Crystal; Space group; measured; Functional; Volume [Å³/atom]
CoBO3; R-3c; -; DFT-r2SCAN; 8
Se2 Te1; P2/m; -; r2SCAN+D4; 30
Ba1 Ca3 Cu1; Cmcm; -; DFT-r2SCAN; 40
LuAuO2; R-3m; -; DFT-HSE06; 16
copper metaphosphate (CuP₂O₆); C2/c; -; DFT-r2SCAN; 13
Li1 Lu1 Pb1; P6₃/mmc; -; DFT-r2SCAN; 22
lithium chromium oxide (LiCrO₂); R3m; LiCrO2 (R-3m): volume = 8.76 Å³/atom (diffraction); r2SCAN+rVV10; 9
manganese molybdate (MnMoO₄); P6₃mc; MnMoO4 (C2/m): volume = 14.23 Å³/atom (diffraction); r2SCAN+U; 27
Ni3PaS4; Pm-3n; -; DFT-r2SCAN; 16
barium titanate (BaTiO₃); P4₁; BaTiO3 (R3m): volume = 12.83 Å³/atom (diffraction); DFT-r2SCAN; 13
Cl4 Cr1 Sr1; I4/mcm; -; r2SCAN+U; 26
Ba3Ir2H12; P-3m1; -; DFT-r2SCAN; 14
Co7 Mn5 Si4; P-43m; -; DFT-PBE; 11
Ga1 H8 Na1; C222₁; -; DFT-r2SCAN; 14
calcium sulfate (CaSO₄); P-43m; CaSO4 (Cmcm): volume = 12.73 Å³/atom (diffraction); DFT-r2SCAN; 13
Br1 F5 Rb2 Si1; I4mm; -; r2SCAN+rVV10; 19
I6 La1 Li3; Amm2; -; r2SCAN+rVV10; 34
Al1 As2 Cd1 K1; I-4m2; -; DFT-r2SCAN; 26
Tl4PbO3; P3m1; -; DFT-r2SCAN; 23
C2 Na2 O5; C2; -; DFT-HSE06; 12
As1 Eu1 Gd1; I4/mmm; -; DFT-r2SCAN; 28
As2 Na1 Pt4; P4₂/mnm; -; DFT-r2SCAN; 17
ferric arsenate (FeAsO₄); Pc; FeAsO4 (P21/c): volume = 12.36 Å³/atom (diffraction); DFT-PBE; 19
Ba1 Br1 P1 Sr1; R3m; -; DFT-r2SCAN; 35
Br1 F2 Sb1; P2₁; -; r2SCAN+D4; 21
Cu1 Na1 Se1; P4/nmm; volume = 19.11 Å³/atom (diffraction); DFT-r2SCAN; 19
Fe3 O12 Ti5; P1; -; r2SCAN+U; 11
Al1 Ge2 Mn5; Cmcm; -; DFT-r2SCAN; 14
Ba2 In1 O6 Re1; Fm-3m; -; DFT-r2SCAN; 14
Br6 Cs2 K1 Rh1; P2₁/c; -; DFT-PBE; 37
rock-salt yttrium nitride; Fm-3m; volume = 14.50 Å³/atom (diffraction); r2SCAN+rVV10; 15
B3 Mo2 Ta1; Cmcm; -; DFT-PBE; 11